crystal  space group  method  result  measured
MgPt₆Cd  Fm3̄m  DFT (PBE)  volume 16.1 Å³ per atom  -
cadmium aluminum selenide  I4̄2m  GW (G₀W₀@r²SCAN)  computed energy band gap 3.32 eV  CdAl2Se4 (I-4): band gap = 2.95 eV (single crystal, 295 K, transmittance and reflectance)